According to LDA, CNiV (P-62m, hexagonal) (at the lattice parameters of TiNiC) has a density of states within about 0.2 eV of the Fermi energy of 0.976 states/eV per atom and a maximum spin magnetic moment on a single atom of 0.000 μB.
According to LC-ωPBE, AlN3ScY (P3m1, trigonal) (under uniaxial strain of +2.4% in the [1-100] direction, other dimensions fixed) has a theoretical lowest direct bandgap of 7.736 eV.
According to PET-OMAD-S (machine-learned potential), MgPt2Si2Sr (P-3m1, trigonal) has an average volume per atom of 18.8 Å^3/atom.
According to PBEsol, ordered In0.25Ga0.75N (R3m, rhombohedral) (sheared by +2.25% between the [1-100] and [11-20] axes) (remark: without LO-TO splitting) has a maximum zone-center phonon frequency (no LO-TO splitting) of 710 1/cm.
At the HSE06 level, GaGeRhRu (F-43m, cubic) (at the lattice parameters of RuCoGaGe) shows a theoretical VBM–CBM gap of 0.00 eV.
According to EAM (force field), Ag2CuW (P4/mmm, tetragonal) (remark: without LO-TO splitting) has a maximum zone-center phonon frequency (no LO-TO splitting) of 193 1/cm.
At the PBEsol level, MgSe (R3m, rhombohedral) (under uniaxial strain of +3% in the [1-100] direction) shows a strain energy of 3.080 meV per atom and a uniaxial normal stress (compression negative) of 1.299 GPa.
At the PET-OMAD-S (machine-learned potential) level, AgLaPb (P63mc, hexagonal) shows a formation energy per atom of -0.54 eV atom⁻¹.
At the HSE06 level, AlB2N3 (P-4m2) (+1.5% biaxial strain in the (001) plane) shows an average volume per atom of 7.3 Å^3/atom.
According to PBEsol+DMFT, Zr2TiPd2In3 (Amm2) has a highest long-lived on-site d-electron moment in the paramagnetic (PM) phase of 0.498 μB, an instantaneous d-shell moment (maximum over sites) of 1.709 μB and a ratio of the quasiparticle effective mass to the band mass of 1.225.
At the evGW0@r²SCAN level, CaSeTe3Zn3 (R3m, rhombohedral) shows a theoretical lowest direct bandgap of 2.670 eV.
According to WC, YCuS2 (P-421m) has an average volume per atom of 19.8 Å^3/atom. Experimentally, YCuS2 (Pnma) has a volume of 21.06 Å³/atom (diffraction).
At the PBEsol level, As3B4P (Cm, monoclinic) shows a polycrystalline P-wave velocity of 8.344 km/s, a transverse wave speed cT in a polycrystalline solid of 5.369 km/s and a Debye temperature from elastic constants of 744.9 K.
At the r²SCAN+D3(BJ)-ATM level, Ag2BiGaS4 (I-4, tetragonal) shows an average volume per atom of 24.4 Å^3/atom.
At the HSE06 level, Au2BaGa2 (I4/mmm, tetragonal) (under uniaxial strain of +1.5% in the [001] direction) shows a density of states within about 0.2 eV of the Fermi energy of 0.467 states/eV per atom, a strain energy of 0.534 meV per atom and a uniaxial normal stress (compression negative) of 0.513 GPa.
According to r2SCAN, B2PAs (P-4m2) (+1.5% biaxial strain in the (100) plane, other dimensions held) (remark: without LO-TO splitting) has a maximum zone-center phonon frequency (no LO-TO splitting) of 747 1/cm.
At the r²SCAN+D3(BJ) level, WSnS2Se2 (P-6m2) (remark: without LO-TO splitting) shows a maximum zone-center phonon frequency (no LO-TO splitting) of 404 1/cm.
At the PET-OMAD-S (machine-learned potential) level, Mo4Ta3 (R-3m, rhombohedral) shows a lowest optical-branch frequency at the BZ center (negative for an imaginary mode) of 123.5 1/cm.
At the MS-B86bl level, SrMn2Sb2 (P-3m1) (remark: not the ground state; doubtful: it relaxed to a cell whose proportions differ from the given one's by over 8%) shows an average volume per atom of 29.3 Å^3/atom.
At the PBEsol level, NiSiTi (P-62m, hexagonal) shows a density of states within about 0.2 eV of the Fermi energy of 0.643 states/eV per atom, a G_VRH of 105.8 GPa, a modulus of elasticity (Hill average) of 267.3 GPa, an elastic stiffness constant C11 of 306.2 GPa, an elastic stiffness constant C12 of 121.4 GPa and an elastic stiffness constant C13 of 134.5 GPa.
According to PET-OMat-S+D3(BJ) (machine-learned potential), ordered Mg0.4Cd0.6S0.6Te0.4 (R3m, rhombohedral) (under uniaxial strain of +0.8% in the [11-20] direction) has a strain energy of 0.207 meV per atom and a uniaxial normal stress (compression negative) of 0.307 GPa.
According to WC, AlSb (F-43m) (+1.6% biaxial strain in the (110) plane) has a theoretical lowest direct bandgap of 1.054 eV. When unstrained AlSb (zincblende, F-43m) is measured, the smallest direct gap is 2.22 eV (298 K, electroreflectance).
According to HSE06, XA-type CoFe2Si (+1.5% equibiaxial strain in (001)) (remark: doubtful: the run may have ended in a false, metastable or unconverged electronic or spin state) has a net magnetization of 1.66 μB/atom. In the lab, unstrained CoFe2Si (F-43m) shows a saturation moment per atom of 1.22 μB (polycrystal, 5 K, SQUID magnetometry at 5 T).
At the r2SCAN level, CaO3 (Aea2) shows a one-third of the trace of the high-frequency dielectric tensor of 3.008 and a directionally averaged long-wavelength refractive index of 1.734.